1. Sn3SSeTe (P3m1, trigonal): DFT (PBEsol) average volume per atom 26.8 Å3/atom
2. Ga4PAs3 (Cm): DFT (PBE) average volume per atom 23.0 Å3/atom
3. GaBAsP (R3m, rhombohedral): r2SCAN+rVV10 electron effective mass m* 0.31 mₑ
4. rock-salt indium mononitride (Fm-3m, cubic): DFT (PBE) Poisson's ratio (Voigt–Reuss–Hill average) 0.255, polycrystalline longitudinal elastic wave velocity v_l 5.885 km/s, polycrystalline shear wave velocity 3.375 km/s, Debye temperature Θ_D from the average sound velocity 474.2 K [lab value: InN (P63mc): Debye temperature 660 K (298 K)]
5. In4PAs3 (Pmm2, orthorhombic), biaxial ε_∥ = +3.6%, (001) plane: DFT (PBE) (remark: doubtful) elastic strain energy 14.65 meV/atom
6. V-Al compound V2Al (P42/mnm, tetragonal): MACE-MPA-0 (machine-learned potential) average volume per atom 13.9 Å3/atom
7. lead titanium hafnium oxide PbTi2HfO6 (P4/mmm, tetragonal): DFT (PBE) magnetization M 0.00 μB per atom
8. barium lead hafnium oxide BaPbHf2O6 (P4/mmm, tetragonal), biaxial ε_∥ = -0.8%, (001) plane: PET-OMAD-S (machine-learned potential) average volume per atom 13.9 Å3/atom
9. Ge5Sn7 (Pmm2, orthorhombic): PET-OMAD-S (machine-learned potential) wavenumber of the lowest-lying optical phonon at the Brillouin zone centre (negative if imaginary) 31.40 cm-1
10. CdF2 (cadmium difluoride), 2D slab, under an in-plane biaxial strain of +3%: hybrid DFT (HSE06) electron affinity (EA) 4.32 eV
11. barium strontium fluoride BaSr3F8 (C2/m, monoclinic): HSE06@PBE theoretical minimum direct energy gap 8.964 eV
12. MoSiC2 (P3m1, trigonal): DFT (r2SCAN) average Fermi velocity 3.632 10⁵ m/s
13. WSTe (P3m1), on the lattice of HfSTe: hybrid DFT (HSE06) theoretical VBM–CBM gap 0.00 eV
14. zirconium tantalum niobium nitride ZrTaNbN3 (C2/c, monoclinic): DFT (LDA) (remark: doubtful: the cells may differ in a second way, such as a distortion that only some of them made, so their differences needn't come from the stated change) near-Fermi-level density of states (DOS, window half-width ≈ 0.4 eV) 0.332 states/eV per atom, ΔE relative to the Imm2 configuration -11.36 meV/atom
15. indium gallium antimonide In2GaSb3 (I-4m2, tetragonal): DFT (PBE) (remark: doubtful) C44 26.89 GPa, Poisson's ratio (Voigt–Reuss–Hill average) 0.277, calculated Vickers hardness (empirical relation) 3.086 GPa, polycrystalline longitudinal elastic wave velocity v_l 3.513 km/s, polycrystalline shear wave velocity 1.952 km/s, Debye temperature Θ_D from the average sound velocity 199.2 K
16. iron manganese boride FeMnB2 (Amm2, orthorhombic): DFT (r2SCAN) (remark: doubtful: it includes the strain energy of another functional's geometry) formation energy per atom -0.38 eV per atom
17. hexagonal-diamond Ge (P63/mmc): DFT (PBEsol) unit cell dimension a 3.996 Å, c 6.588 Å, ρ_calc 5.295 g/cc, average nearest-neighbor distance 2.451 Å, shortest Ge–neighbor distance in the first coordination shell 2.451 Å, first-shell Ge bond distance (max.) 2.465 Å [lab value: Ge (P63/mmc): a = 3.986, c = 6.577 Å (nanostructure, synchrotron X-ray diffraction); Ge (cubic, Fd-3m): density 5.323 g/cm³ (298 K)]
18. TiSiC2 (P63mc, hexagonal), cell parameters taken from HfSiC2: DFT (PBEsol) theoretical VBM–CBM gap 1.15 eV
19. InGaPAs (P3m1), at 4 GPa: DFT (PBEsol) unit cell dimension a 3.977 Å, c 6.640 Å, ρ_calc 5.303 g/cc, average nearest-neighbor distance 2.425 Å, shortest P–neighbor distance in the first coordination shell 2.396 Å, first-shell P bond distance (max.) 2.502 Å
20. CoVO4 (Cmmm): LAK near-Fermi-level density of states (DOS, window half-width ≈ 0.2 eV) 0.296 states/eV per atom
21. InAlAsP (Pmm2, orthorhombic): GW (G0W0 from PBE) theoretical minimum direct energy gap 1.737 eV
22. cadmium zinc telluride CdZnTe2 (R-3m, rhombohedral): DFT (PBEsol) unit cell dimension a 4.097 Å, c 20.33 Å, ρ_calc 7.301 g/cc, average nearest-neighbor distance 2.876 Å
23. MnNbSi2 (P21), -0.8% uniaxial strain along [010]: DFT (PBEsol) average volume per atom 13.6 Å3/atom
24. Zr6AlSiC4 (P-6m2, hexagonal): revPBE near-Fermi-level density of states (DOS, window half-width ≈ 0.4 eV) 0.297 states/eV per atom